Computed values

Calculations on NiSi2 (space group Fm-3m) (at 8 GPa) with GFN1-xTB (tight binding) (remark: without LO-TO splitting) yield a highest Γ-point phonon frequency of 247 cm⁻¹. With PET-OMat-S (machine-learned potential), we obtain for Ga2InP2As (space group Imm2) an enthalpy of formation of -0.32 eV per atom. Calculations on α-Co with AM05 yield a lowest optical phonon frequency at Γ (imaginary shown as negative) of 165.8 cm⁻¹. With MS2, we obtain for Be5Fe2Al4 (space group C2/m) a calculated energy band gap of 0.00 eV. Calculations on HfZr2GeO8 (space group Imm2) with PBE+U yield a directionally averaged hole effective mass (harmonic mean) of 1.887 m_e. Calculations on Sc2GeSnO7 (space group Cm) with rigid-ion Morse (force field) (remark: doubtful: it relaxed to a cell whose proportions differ from the given one's by over 8%) yield a cell volume per atom of 13.9 Å³/atom. Calculations on Na3As-type Rb3Sb (+2.4% biaxial strain in the (0001) plane) with CHGNet 0.3.0 (machine-learned potential) yield a strain energy of 4.314 meV/atom and an average in-plane normal stress (+ tensile, − compressive) of 0.490 GPa. With SevenNet-l3i5 (machine-learned potential), we obtain for Zn4InScO7 (space group P63/mmc) a polycrystalline shear modulus in the Voigt-Reuss-Hill approximation of 46.89 GPa, a Hill Young's modulus E_H of 126.1 GPa, an elastic constant C11 of 208.9 GPa, an elastic constant C12 of 126.0 GPa, an elastic constant C13 of 83.56 GPa and an elastic constant C33 of 218.4 GPa. With LDA, we obtain for TaTe2 (space group Cmce) (on the lattice of ReTe2) a DOS within ~0.4 eV of E_F of 0.597 states/eV per atom. Calculations on SnMoSe4 (space group P2/m) with LDA yield a DOS within ~0.2 eV of E_F of 0.542 states/eV per atom. With LDA, we obtain for Zn2SSe (space group Amm2) a cell volume per atom of 18.9 Å³/atom. Calculations on β-Li3PO4 with r2SCAN yield a calculated energy band gap of 6.64 eV. Experimentally, Li3PO4 (γ, Pnma) has a band gap of 8.0 eV (single crystal). Calculations on Tl2SrPbI6 (space group C2/m) with PBEsol yield a CBM effective mass of 0.33 m_e. With PET-OMAD-S (machine-learned potential), we obtain for Hf2TiNbN4 (space group R3m) (-2% biaxial strain in the (0001) plane) a strain energy of 10.12 meV/atom and an average in-plane normal stress (+ tensile, − compressive) of -7.740 GPa. Calculations on L11 PtCu (-2% uniaxial strain along [0001]) with LDA yield a DOS within ~0.2 eV of E_F of 0.413 states/eV per atom, an average Fermi velocity of 7.527 10⁵ m/s, a strain energy of 5.668 meV/atom and a uniaxial normal stress (compression negative) of -7.000 GPa. Calculations on ordered Ga0.5Al0.5N (space group P3m1) with PBE yield a calculated minimum direct band gap of 2.589 eV. With SCAN, we obtain for GeSiO4 (space group P321) (+2% biaxial strain in the (0001) plane) (remark: doubtful) a directionally averaged hole effective mass (harmonic mean) of 2.235 m_e. Calculations on Y2Al5BN8 (space group P3m1) (at 9 GPa) with PBE yield a cell volume per atom of 11.2 Å³/atom. With PBE+D4, we obtain for ordered Cd0.5Zn0.5Se (space group P3m1) a cell volume per atom of 25.6 Å³/atom. With PET-OMat-S (machine-learned potential), we obtain for Hg2SeTe (space group P3m1) (on the lattice of Cd2SeTe) an elastic constant C44 of 10.72 GPa, a polycrystalline Poisson's ratio ν (Hill average) of 0.360, a longitudinal sound velocity v_l (polycrystalline) of 2.753 km s⁻¹, a polycrystalline shear wave velocity of 1.287 km s⁻¹ and an elastic-constant Debye temperature T_D of 134.4 K. With PBE, we obtain for cubic perovskite BaNbO3 (space group Pm-3m) a density of 6.576 g/cm^3, a mean nearest-neighbour distance of 2.234 Å, a lattice constant a of 4.126 Å and a mean bond length between the Ba site and its 12 nearest neighbours of 2.918 Å. Experimentally, it has a = 4.093 Å (perovskite, second of two samples, powder diffraction). Calculations on CsTiICl2 (space group P4/mmm) (-2.25% uniaxial strain along [100]) with LDA (VWN) yield a calculated energy band gap of 0.00 eV. With optB86b-vdW, we obtain for ordered Sn0.25Si0.75O2 (space group P-4) (remark: doubtful: it includes the strain energy of another functional's geometry) an enthalpy of formation of -2.52 eV per atom. With PET-MAD-S 1.6 (machine-learned potential), we obtain for orthorhombic Ni2Ge (-1.5% biaxial strain in the (001) plane) a cell volume per atom of 11.4 Å³/atom. With PBEsol, we obtain for NaAlNBr (space group R3m) (at 1 GPa) a cell volume per atom of 22.1 Å³/atom. With MACE-MPA-0 (machine-learned potential), we obtain for ordered Hf0.5Zr0.5O2 (space group P21/c) a relative energy vs. the C2/m polymorph of -42.06 meV/atom. Calculations on NiFe (space group R-3m) with r2SCAN yield a DOS within ~0.2 eV of E_F of 0.823 states/eV per atom, an average Fermi velocity of 3.870 10⁵ m/s, a spin polarization ratio near the Fermi energy of -67.80 % and a maximum local spin moment of 2.819 μB. In the lab, Fe0.5Ni0.5 (alloy, Fm-3m) shows an ordered moment of 2.54 μB (single crystal, for Fe, 300 K, disordered, neutron scattering). Calculations on Al4Zr2C5 (space group R-3m) with r2SCAN yield a cell volume per atom of 12.0 Å³/atom. In experiments on Al4Zr2C5 (R3m), the volume is 11.86 Å³/atom (diffraction). Calculations on ScTiCu2 (space group Pm) (on the lattice of ScZrCu2) with PW91 yield a calculated energy band gap of 0.00 eV. Calculations on ordered GeTe0.75Se0.25 (space group Pm-3m) with SevenNet-0 (machine-learned potential) yield an enthalpy of formation of -0.12 eV per atom. With GW (G0W0@LDA), we obtain for Al3P2As (space group P3m1) a calculated minimum direct band gap of 2.993 eV. Calculations on ordered Cd0.5Zn0.5HF (space group Cmmm) with optB88-vdW yield a calculated energy band gap of 1.29 eV.